Computed values

Calculations on Ir₇Mn [I4/mmm] with PBEsol yield a density of states within about 0.4 eV of the Fermi level of 0.948 states/eV per atom and a largest spin moment on one atom of 2.752 μB.

Calculations on Co₄LiSi₂Ti [P4/mmm] with PET-OMat-S (machine-learned potential) yield an energy of mixing from TiCo2Si and LiCo2Si in the Fm-3m structure of -25.37 meV/atom.

With PBEsol, we obtain for Ge_{In} (site 4 of 6) in Ag₂Au₅In₆Sb₂ [P1] (1 of 12 replaced) a substitution energy of 0.57 eV.

Calculations on CsPSSe₂ [Immm] with LDA (remark: doubtful: it includes the strain energy of another functional's geometry) yield a formation energy of -0.57 eV per atom.

Calculations on BRbS₃ [P2₁/c] with MACE-MPA-0+D3(BJ) (machine-learned potential) yield a volume of 22.7 Å³ per atom. In the lab, BRbS3 (P21/c) shows a volume of 23.33 Å³/atom (diffraction).

With LDA+U, we obtain for Al_{Zn} in F₆In₂MnZn [Fm3̄m] (1 of 4 replaced) (remark: doubtful: the moment doesn't fit the electron count, so bands are partly filled on this k-mesh) a net spin moment of the cell of 19.89 μB and a largest spin moment on one atom of 4.704 μB.

Calculations on neutral Vac_{Sb} in Sb₂Ti₆V [P6̄2m] (27-atom cell, chemical potentials of the pure elements) with mBEEF (remark: doubtful: it includes the strain energy of another functional's geometry) yield a formation energy of 3.66 eV.

With vdW-DF2, we obtain for a (001) slab of GeMnSc [P4/nmm] (13.4 Å slab) a density of states within about 0.2 eV of the Fermi level of 0.552 states/eV per atom, a spin polarisation near the Fermi level of -31.07 % and a largest spin moment on one atom of 2.054 μB.